Simulation summary

At the PET-OMAD-S (machine-learned potential) level, orthorhombic BaAg₂HfSe₄ (I222, no. 23) shows a volume of 26.9 Å³/atom.

According to GGA-PBEsol, rhombohedral NiO (nickel(II) oxide) (R3̄m, no. 166) (uniaxial strain ε = +0.75% along [11̄00]) has a volume of 8.8 Å³/atom. Experiment gives unstrained NiO (Fm-3m) a volume of 9.12 Å³/atom (diffraction).

According to GGA-PBEsol, Mg5Ag6Pb (Immm) has a volume of 18.5 Å³/atom.

According to GGA-PBEsol, cubic CaMgYTaO₆ (F4̄3m, no. 216) has a volume of 11.9 Å³/atom.

According to r²SCAN, AlB2N2P (P3m1) has a volume of 9.5 Å³/atom.

According to GGA-PBEsol, orthorhombic UGa (Cmmm, no. 65) (initial space group Cmcm) has a volume of 19.0 Å³/atom. In the lab, UGa (Cmcm) shows a volume of 21.03 Å³/atom (diffraction).

According to SevenNet-l3i5 (machine-learned potential), trigonal Fe₇SnAl₄ (P3̄m1, no. 164) has a volume of 13.0 Å³/atom.

According to GGA-PBEsol, orthorhombic RhCo₃Ni (Imm2, no. 44) has a volume of 11.1 Å³/atom.

According to HSE06, tetragonal SbAl₄N₂As₃ (I4̄m2, no. 119) has a volume of 17.7 Å³/atom.

At the MACE-MPA-0 (machine-learned potential) level, A15 Cr3Pt (Pm-3n) shows a volume of 13.0 Å³/atom. When Cr3Pt (Pm-3n) is measured, the volume is 13.08 Å³/atom (diffraction).

According to r2SCAN+D3(BJ)-ATM, orthorhombic SrIn (Cmcm, no. 63) has a volume of 34.6 Å³/atom.

According to r²SCAN, monoclinic Mo₂WMn₆Si₃ (C2/m, no. 12) has a volume of 11.9 Å³/atom.

At the PET-OMat-S (machine-learned potential) level, tetragonal CdZnHfSe₄ (I4̄, no. 82) shows a volume of 29.1 Å³/atom.

According to GGA-PBEsol, orthorhombic TiVNi₈ (Pmmm, no. 47) has a volume of 11.0 Å³/atom.

At the AM05 level, orthorhombic HfGaB₄ (Immm, no. 71) shows a volume of 9.6 Å³/atom.

According to GGA-PBEsol, rhombohedral MnFe₃ (R3̄m, no. 166) (uniaxial strain ε = +1.2% along [0001]) has a volume of 10.8 Å³/atom.

At the GGA-PBEsol level, orthorhombic K₂CdSiTe₄ (Fmm2, no. 42) (+2.25% isotropic strain within the (010) plane) shows a volume of 32.6 Å³/atom.

According to SevenNet-l3i5 (machine-learned potential), rhombohedral NaLi₂CrF₆ (R3̄, no. 148) has a volume of 11.7 Å³/atom.

At the GGA-PBEsol level, tetragonal PuIr₂Si₂ (P4/nmm, no. 129) (uniaxial strain ε = +2.25% along [110]) (remark: not the ground state) shows a volume of 16.6 Å³/atom.

At the SevenNet-0 (machine-learned potential) level, orthorhombic Ni₂AgCu₆Sn₃ (Imm2, no. 44) (at a pressure of 5 GPa) shows a volume of 14.0 Å³/atom.

At the MACE-MPA-0 (machine-learned potential) level, tetragonal FeRuPt₄Ni₄ (P4mm, no. 99) shows a volume of 13.4 Å³/atom.

At the r2SCAN+D3(BJ) level, hexagonal FeN₃O₃Br (P6₃mc, no. 186) shows a volume of 17.4 Å³/atom.

According to r²SCAN, tetragonal Ta₅Nb₂ (I4/mmm, no. 139) has a volume of 18.1 Å³/atom.

At the rev-vdW-DF2 level, rhombohedral Ti₃PtS₈ (R3̄m, no. 166) (+1.5% isotropic strain within the (0001) plane) shows a volume of 19.8 Å³/atom.

According to LDA, orthorhombic NTe (Cmcm, no. 63) (initial structure: P21/c) has a volume of 17.9 Å³/atom.

According to PET-MAD-S 1.6+D3(BJ) (machine-learned potential), monoclinic C₁₂H₆N₂O₂S₂ (P2₁/c, no. 14) has a volume of 11.4 Å³/atom. In experiments on it, the volume is 11.47 Å³/atom (171 K, diffraction).

According to rSCAN, zinc blende SiGe (uniaxial strain ε = +2% along [001]) has a volume of 21.6 Å³/atom.

According to GGA-PBEsol, orthorhombic Fe₂CoNiB₄ (Amm2, no. 38) (+1% isotropic strain within the (010) plane) has a volume of 7.7 Å³/atom.

At the GGA-PBEsol level, GaBSi4As2 (I-4) shows a volume of 18.7 Å³/atom.

According to PET-OMAD-S (machine-learned potential), monoclinic Ti₂CN (C2/m, no. 12) has a volume of 9.6 Å³/atom.

According to GGA-PBEsol, La2Pd6In (P-3m1) has a volume of 19.5 Å³/atom.

At the GGA-PBEsol level, trigonal Ni₂AuCuSn₄ (P3̄1m, no. 162) shows a volume of 18.4 Å³/atom.